| compound | space group | case | method | remark | computed bandgap energy [eV] | expt. |
|---|---|---|---|---|---|---|
| K2CuAuCl6 | I4/mmm | - | r²SCAN | - | 0.22 | - |
| Ba4CuO5 | I4/m | in the Ca4CuO5 lattice | HSE | - | 2.67 | - |
| Cu2CoPbSe4 | I-42m | - | HSEsol | - | 0.00 | - |
| Ga2Al4AsBi5 | P3m1 | (11-20) in-plane biaxial strain of +2%, no out-of-plane cell relaxation | GGA-PBEsol | - | 0.00 | - |
| Zr4RhFe | I422 | - | N12 | - | 0.00 | - |
| Ca4Bi4O8IBr3 | Cm | - | HSE | - | 4.17 | - |
| GeClBr | C2/m | at 4 GPa | DSH | - | 3.32 | - |
| Sr2CoO2Cl2 | I4/mmm | - | v2-sregTM | - | 0.00 | - |
| Mg3La3NiPd2 | P-62m | +2% biaxial strain in the (10-10) plane, other dimensions held | HSE | - | 0.00 | - |
| Co3PdNi4 | C2/m | - | PBEsol+DMFT | - | 0.00 | - |
| Ca2InGaN2 | P4mm | - | SCAN | - | 0.00 | - |
| BaSrCrNbO6 | F-43m | AFM stacking of FM (001) layers | HSE | - | 3.42 | - |
| Ta2NbIr3Ga3 | Ama2 | - | OFR2 | - | 0.00 | - |
| Hf2Ni3CuGa2 | P3m1 | +1.5% uniaxial strain along [0001] | r²SCAN | - | 0.00 | - |
| AlN | P63/mmc | - | rev-vdW-DF2 | - | 1.83 | AlN (adamantine, P63mc): band gap 6.2 eV (300 K) |
| SrMnAl3 | Pm-3m | - | DFT-LDA | - | 0.00 | - |
| Zr4VO3N2 | R-3m | - | PBEsol+DMFT | - | 0.00 | - |
| RbCrTeO6 | P312 | at 15 GPa | DFT-LDA | - | 0.00 | - |
| Pb3SnSe3Te | Amm2 | under biaxial strain of -2% in the (001) plane | HSE | - | 0.00 | - |
| CsCl-type CaTe | - | at 1 GPa | HSE | - | 0.35 | CaTe (Fm-3m) at ambient pressure: optical gap 4.1 eV |
| BaSrCuAsO | Pm | Pm order with 57% unlike pairs | AM05 | doubtful: a label or description may not fit the structure that was computed | 0.53 | - |
| GePt2S4Se2 | P3m1 | on the lattice of SnPt2S4Se2 | LDA (VWN) | - | 0.00 | - |
| Na2OsCl6 | R-3 | under biaxial strain of -1% in the (0001) plane | HSE12s | doubtful | 1.82 | - |
| W3Pd2 | I4/mmm | (110) in-plane biaxial strain of +3%, no out-of-plane cell relaxation | HSE | - | 0.00 | - |
| CoNi4 | I4/m | +3% shear strain between [110] and [001] | HISS | - | 0.00 | - |
| NbWRuNi5 | Pmm2 | - | optPBE-vdW | - | 0.00 | - |
| ZrHg2Sb | I-4m2 | under biaxial strain of -2.4% in the (001) plane | WC+SOC | - | 0.00 | - |
| SrCuSe2 | Cmcm | under biaxial strain of -2.4% in the (001) plane | PBEsol+DMFT | - | 0.00 | - |
| CuAl2PSe2 | I-4m2 | - | HISS | - | 2.42 | - |
| KZn2I5 | C2 | - | HSE | - | 3.98 | - |
| NbMn2Fe | P4/mmm | in the NbRu2Fe lattice | HSE | - | 0.00 | - |
| Ba4Mo2SO7 | C2/m | - | r2SCAN+rVV10 | - | 0.00 | - |